Relaxed structures from a DFT study of interstitial Ni in C (Fd-3m)

They can include metastable forms, forms that only their symmetry keeps from distorting, and reference structures, such as a clean host or a free molecule. Many lattices were held, and may come from another functional.

A supercell with the defect (64 C and 1 Ni atoms, charge +1, net moment 1 μB), relaxed in r2SCAN:
65
Lattice="0 0 7.1222 0 -7.1222 0 7.1222 0 0" pbc="T T T"
C 5.777 -1.361 0.433
C 2.237 -1.336 0.445
C 0.537 -6.708 0.522
C 3.98 -6.667 0.467
C 2.235 -4.88 0.463
C 0.453 -3.092 0.458
C 3.984 -3.091 0.458
C 5.674 -4.758 0.585
C 1.33 -4.001 1.343
C 3.11 -2.213 1.338
C 6.676 -2.223 1.342
C 4.902 -0.438 1.326
C 3.1 -5.779 1.364
C 6.676 -5.777 1.438
C 4.849 -3.93 1.414
C 1.364 -0.467 1.356
C 2.236 -6.678 2.235
C 5.781 -6.686 2.24
C 2.224 -3.113 2.231
C 0.447 -1.347 2.221
C 4.009 -1.331 2.222
C 0.453 -4.885 2.251
C 3.984 -4.886 2.253
C 5.782 -3.093 2.251
C 1.359 -5.789 3.11
C 4.878 -5.79 3.114
C 3.11 -4.005 3.13
C 6.676 -4.001 3.121
C 1.334 -2.229 3.114
C 4.896 -2.23 3.114
C 6.685 -0.469 3.096
C 3.115 -0.444 3.111
C 0.487 -6.701 3.951
C 3.99 -6.682 3.993
C 2.237 -4.899 4.007
C 5.778 -4.91 3.982
C 0.447 -3.122 3.997
C 4.009 -3.121 4.013
C 5.791 -1.375 3.968
C 2.233 -1.342 4.001
C 6.681 -5.852 4.742
C 4.838 -0.509 4.834
C 3.119 -5.79 4.9
C 1.364 -3.988 4.876
C 4.902 -4.017 4.906
C 3.115 -2.233 4.899
C 6.685 -2.248 4.875
C 1.35 -0.456 4.887
C 5.876 -6.968 5.498
C 2.239 -6.683 5.783
C 3.98 -4.877 5.799
C 0.536 -4.822 5.757
C 2.236 -3.109 5.788
C 5.781 -3.104 5.78
C 0.487 -1.392 5.764
C 3.99 -1.35 5.783
Ni 6.444 -5.869 6.599
C 6.68 -0.603 6.613
C 1.405 -5.78 6.686
C 3.1 -3.98 6.687
C 6.675 -3.905 6.688
C 1.359 -2.233 6.677
C 4.877 -2.23 6.676
C 3.119 -0.443 6.676
C 4.72 -5.633 6.833

A supercell with the defect (216 C and 1 Ni atoms, charge +1, net moment 1 μB), relaxed in r2SCAN:
217
Lattice="0 0 10.6834 0 -10.6834 0 10.6834 0 0" pbc="T T T"
C 4.009 -10.239 0.446
C 4.006 -6.67 0.448
C 2.232 -4.893 0.445
C 5.776 -4.888 0.447
C 9.344 -4.889 0.448
C 0.451 -3.126 0.441
C 4.01 -3.118 0.444
C 7.559 -3.122 0.441
C 2.243 -1.353 0.442
C 9.339 -1.371 0.427
C 5.786 -1.336 0.442
C 0.54 -10.269 0.519
C 7.532 -10.228 0.469
C 2.248 -8.444 0.458
C 5.772 -8.449 0.454
C 0.45 -6.644 0.463
C 7.539 -6.641 0.463
C 9.232 -8.313 0.59
C 3.125 -9.348 1.344
C 1.334 -7.56 1.343
C 4.888 -7.56 1.342
C 3.115 -5.784 1.337
C 6.659 -5.765 1.344
C 1.338 -4.007 1.336
C 4.894 -4.002 1.336
C 8.452 -4.003 1.336
C 3.124 -2.233 1.334
C 6.676 -2.224 1.331
C 10.239 -2.237 1.332
C 4.896 -0.445 1.336
C 8.461 -0.439 1.327
C 6.645 -9.337 1.367
C 10.234 -9.333 1.443
C 8.404 -7.479 1.424
C 10.234 -5.766 1.352
C 1.367 -0.474 1.358
C 2.241 -10.241 2.239
C 5.774 -10.236 2.238
C 9.341 -10.243 2.25
C 4.006 -8.455 2.233
C 2.226 -6.673 2.23
C 5.777 -6.67 2.233
C 0.446 -4.889 2.232
C 4.005 -4.894 2.227
C 7.561 -4.885 2.233
C 2.229 -3.119 2.224
C 5.785 -3.113 2.225
C 9.347 -3.119 2.224
C 0.446 -1.348 2.229
C 4.01 -1.338 2.224
C 7.569 -1.334 2.219
C 0.45 -8.44 2.259
C 7.539 -8.44 2.262
C 9.337 -6.635 2.268
C 1.344 -9.347 3.128
C 4.89 -9.347 3.124
C 8.445 -9.344 3.131
C 3.115 -7.566 3.119
C 6.659 -7.559 3.137
C 10.234 -7.55 3.137
C 1.335 -5.784 3.119
C 4.891 -5.783 3.12
C 8.452 -5.764 3.139
C 3.116 -4.007 3.115
C 6.673 -4.001 3.117
C 10.238 -4.005 3.118
C 1.338 -2.233 3.115
C 4.897 -2.226 3.114
C 8.457 -2.227 3.111
C 10.239 -0.455 3.122
C 3.124 -0.448 3.119
C 6.675 -0.445 3.114
C 0.448 -10.243 4.006
C 4.009 -10.24 4.007
C 7.56 -10.24 4.008
C 2.232 -8.458 4.01
C 5.776 -8.456 4.015
C 9.344 -8.455 4.014
C 0.446 -6.671 4.014
C 4.005 -6.676 4.009
C 7.561 -6.67 4.017
C 2.227 -4.898 4.005
C 5.784 -4.895 4.008
C 9.345 -4.889 4.014
C 0.447 -3.122 4.001
C 4.007 -3.118 4.003
C 7.565 -3.116 4.003
C 2.23 -1.341 4.001
C 5.787 -1.338 4.002
C 9.348 -1.344 4.002
C 3.125 -9.351 4.892
C 10.239 -9.352 4.892
C 6.668 -9.35 4.896
C 1.338 -7.567 4.895
C 4.894 -7.567 4.901
C 8.452 -7.567 4.9
C 3.116 -5.788 4.896
C 6.673 -5.786 4.902
C 10.238 -5.785 4.898
C 1.337 -4.011 4.892
C 4.896 -4.008 4.895
C 8.456 -4.009 4.893
C 3.118 -2.23 4.892
C 6.674 -2.229 4.89
C 10.24 -2.239 4.884
C 1.343 -0.453 4.886
C 8.454 -0.452 4.888
C 4.896 -0.448 4.891
C 2.242 -10.244 5.769
C 5.78 -10.243 5.78
C 9.347 -10.25 5.77
C 0.451 -8.462 5.777
C 4.01 -8.459 5.785
C 7.559 -8.462 5.78
C 2.229 -6.679 5.784
C 5.785 -6.678 5.79
C 9.347 -6.678 5.784
C 0.447 -4.901 5.78
C 4.007 -4.9 5.785
C 7.565 -4.9 5.787
C 2.23 -3.123 5.78
C 5.786 -3.12 5.783
C 9.348 -3.132 5.77
C 0.452 -1.354 5.764
C 4.01 -1.341 5.78
C 7.563 -1.344 5.775
C 1.362 -9.356 6.646
C 8.453 -2.255 6.647
C 10.247 -0.475 6.635
C 4.897 -9.351 6.674
C 8.443 -9.358 6.655
C 3.124 -7.569 6.67
C 6.676 -7.572 6.678
C 10.239 -7.57 6.665
C 1.338 -5.788 6.669
C 4.897 -5.789 6.677
C 8.457 -5.792 6.676
C 3.118 -4.011 6.672
C 6.674 -4.013 6.674
C 10.24 -4.019 6.664
C 1.341 -2.237 6.665
C 4.896 -2.232 6.671
C 3.125 -0.452 6.667
C 6.663 -0.452 6.662
C 0.492 -10.27 7.495
C 7.547 -10.249 7.542
C 9.339 -8.475 7.532
C 0.452 -3.139 7.548
C 9.352 -1.394 7.509
C 4.012 -10.243 7.561
C 2.242 -8.461 7.55
C 5.786 -8.46 7.567
C 0.446 -6.674 7.555
C 4.01 -6.679 7.565
C 7.569 -6.684 7.569
C 2.23 -4.902 7.562
C 5.787 -4.901 7.565
C 9.348 -4.9 7.559
C 4.01 -3.123 7.561
C 7.563 -3.128 7.559
C 2.24 -1.348 7.555
C 5.782 -1.342 7.56
C 10.242 -9.422 8.291
C 3.126 -9.35 8.449
C 1.367 -7.545 8.429
C 10.239 -5.78 8.448
C 10.247 -2.268 8.428
C 1.354 -0.464 8.439
C 8.396 -0.521 8.382
C 6.67 -9.352 8.459
C 4.896 -7.567 8.458
C 8.461 -7.576 8.464
C 3.124 -5.783 8.455
C 6.675 -5.789 8.458
C 1.343 -4.016 8.45
C 4.896 -4.011 8.455
C 8.454 -4.015 8.45
C 3.125 -2.235 8.451
C 6.663 -2.241 8.451
C 4.897 -0.449 8.453
C 9.442 -10.541 9.046
C 2.245 -10.249 9.337
C 5.783 -10.24 9.346
C 4.009 -8.457 9.347
C 0.54 -8.384 9.317
C 2.241 -6.664 9.345
C 9.341 -6.653 9.343
C 0.448 -4.897 9.343
C 4.009 -4.896 9.346
C 7.56 -4.895 9.346
C 2.242 -3.133 9.342
C 5.78 -3.123 9.343
C 9.347 -3.132 9.336
C 0.492 -1.407 9.317
C 7.547 -1.361 9.337
C 4.012 -1.342 9.343
C 7.532 -8.434 9.358
C 5.774 -6.665 9.35
Ni 9.994 -9.433 10.154
C 1.41 -9.343 10.243
C 4.894 -9.347 10.24
C 3.125 -7.559 10.239
C 6.645 -7.536 10.249
C 1.344 -5.775 10.239
C 4.89 -5.779 10.239
C 8.445 -5.771 10.243
C 3.125 -4.011 10.235
C 6.668 -4.007 10.236
C 10.239 -4.011 10.234
C 1.362 -2.257 10.23
C 4.897 -2.229 10.235
C 8.443 -2.247 10.228
C 10.242 -0.612 10.164
C 3.126 -0.454 10.236
C 6.67 -0.444 10.234
C 10.234 -7.46 10.253
C 8.271 -9.187 10.399

A supercell with the defect (64 C and 1 Ni atoms, charge +1, net moment 1 μB), relaxed in HSE06 with r2SCAN's correction to the forces for the k-mesh:
65
Lattice="0 0 7.0868 0 -7.0868 0 7.0868 0 0" pbc="T T T"
C 2.226 -4.869 0.447
C 0.452 -3.09 0.445
C 3.96 -3.078 0.445
C 5.756 -1.356 0.427
C 2.226 -1.343 0.433
C 0.539 -6.711 0.479
C 3.945 -6.641 0.463
C 5.594 -4.707 0.559
C 1.323 -3.993 1.323
C 3.091 -2.208 1.325
C 6.64 -2.219 1.332
C 1.358 -0.479 1.345
C 4.875 -0.44 1.313
C 3.079 -5.76 1.355
C 6.655 -5.78 1.409
C 4.808 -3.91 1.414
C 2.22 -6.655 2.219
C 5.753 -6.662 2.219
C 0.45 -4.874 2.218
C 3.96 -4.872 2.239
C 2.212 -3.108 2.209
C 5.751 -3.084 2.234
C 0.446 -1.349 2.207
C 3.989 -1.332 2.202
C 1.343 -5.77 3.087
C 4.86 -5.767 3.096
C 3.09 -3.992 3.108
C 6.64 -3.989 3.094
C 1.327 -2.226 3.092
C 4.869 -2.222 3.093
C 6.647 -0.471 3.082
C 3.103 -0.449 3.092
C 0.479 -6.679 3.936
C 5.755 -1.371 3.945
C 3.981 -6.656 3.969
C 2.222 -4.885 3.972
C 5.755 -4.888 3.963
C 0.445 -3.114 3.966
C 3.988 -3.112 3.983
C 2.225 -1.345 3.973
C 6.678 -5.796 4.742
C 1.357 -3.971 4.842
C 6.649 -2.238 4.844
C 4.835 -0.512 4.808
C 3.101 -5.767 4.86
C 4.872 -4 4.872
C 3.101 -2.226 4.869
C 1.347 -0.463 4.859
C 5.83 -6.911 5.537
C 2.241 -6.664 5.741
C 3.942 -4.853 5.749
C 0.548 -4.846 5.693
C 2.222 -3.101 5.75
C 5.75 -3.09 5.739
C 0.487 -1.395 5.729
C 3.978 -1.348 5.748
C 1.411 -5.768 6.638
Ni 6.379 -5.774 6.604
C 3.079 -3.963 6.643
C 1.35 -2.233 6.635
C 4.857 -2.219 6.637
C 6.681 -0.591 6.594
C 3.104 -0.452 6.637
C 6.627 -3.884 6.653
C 4.658 -5.621 6.766

A supercell with the defect (64 C and 1 Ni atoms, charge +1, net moment 1 μB), relaxed in PBEsol with r2SCAN's correction to the forces for the k-mesh:
65
Lattice="0 0 7.1099 0 -7.1099 0 7.1099 0 0" pbc="T T T"
C 3.977 -3.093 0.448
C 5.766 -1.366 0.423
C 2.232 -1.34 0.436
C 0.54 -6.695 0.52
C 3.974 -6.665 0.456
C 2.233 -4.877 0.455
C 0.453 -3.092 0.451
C 5.67 -4.757 0.574
C 1.327 -3.998 1.335
C 3.103 -2.214 1.33
C 6.662 -2.223 1.333
C 1.36 -0.472 1.347
C 4.891 -0.443 1.317
C 3.093 -5.774 1.353
C 6.664 -5.77 1.428
C 4.837 -3.928 1.405
C 2.232 -6.673 2.223
C 5.77 -6.681 2.227
C 0.453 -4.881 2.24
C 3.977 -4.884 2.239
C 2.221 -3.113 2.219
C 5.772 -3.094 2.239
C 0.446 -1.351 2.209
C 4.002 -1.335 2.21
C 1.355 -5.783 3.098
C 4.866 -5.785 3.1
C 3.103 -4.003 3.118
C 6.662 -3.999 3.109
C 1.329 -2.23 3.102
C 4.884 -2.23 3.102
C 6.671 -0.472 3.084
C 3.106 -0.449 3.097
C 0.487 -6.697 3.936
C 3.979 -6.677 3.976
C 2.232 -4.896 3.992
C 5.766 -4.909 3.967
C 0.446 -3.123 3.981
C 4.002 -3.123 3.997
C 5.781 -1.378 3.954
C 2.228 -1.347 3.985
C 6.659 -5.854 4.726
C 4.815 -0.514 4.818
C 3.11 -5.785 4.884
C 1.359 -3.985 4.86
C 4.891 -4.016 4.889
C 3.106 -2.235 4.883
C 6.671 -2.249 4.86
C 1.345 -0.46 4.872
C 5.865 -6.971 5.471
C 0.538 -4.814 5.747
C 0.487 -1.397 5.745
C 2.234 -6.677 5.765
C 3.974 -4.877 5.777
C 2.232 -3.11 5.769
C 5.77 -3.106 5.761
C 3.979 -1.356 5.765
Ni 6.439 -5.87 6.576
C 6.658 -0.608 6.587
C 1.401 -5.774 6.669
C 3.093 -3.979 6.668
C 6.663 -3.905 6.672
C 1.355 -2.234 6.66
C 4.865 -2.232 6.657
C 3.11 -0.448 6.658
C 4.712 -5.629 6.814
